Calculated properties

copper palladium sulfide (CuPd5S8) (F-43m)
functional: r2SCAN
volume: 17.9 Å³/atom

Hg-Cd compound HgCd (R-3m)
functional: r2SCAN
volume: 23.4 Å³/atom

TaNi2Al5 (I4/mmm)
functional: r2SCAN
volume: 13.7 Å³/atom

Zr-Pt compound Zr7Pt10 (Cmce)
functional: MS2
volume: 17.8 Å³/atom

ZrPd5Ge (P4/mmm)
functional: r2SCAN
volume: 16.1 Å³/atom

thorium platinum antimonide (Th3Pt3Sb4) (I-43d)
functional: r2SCAN
volume: 24.5 Å³/atom

titanium zinc oxide (Ti3Zn2O) (P4_132)
functional: PBEsol
volume: 12.8 Å³/atom

K-Au-Bi compound K2AuBi (Cmcm)
functional: r2SCAN
volume: 35.5 Å³/atom

calcium manganese oxide (Ca2Mn3O8) (C2/m)
functional: r²SCAN+U+rVV10
volume: 11.4 Å³/atom
lab value: volume 11.53 Å³/atom (diffraction)

double perovskite Y2NiRuO6
functional: r2SCAN
volume: 11.2 Å³/atom

magnesium rhodium silver silicide (Mg32Rh31AgSi32) (Cm)
functional: r2SCAN
volume: 15.4 Å³/atom

K2GeTe4 (P2_1/c)
functional: r2SCAN
volume: 38.5 Å³/atom
lab value: volume 37.42 Å³/atom (diffraction)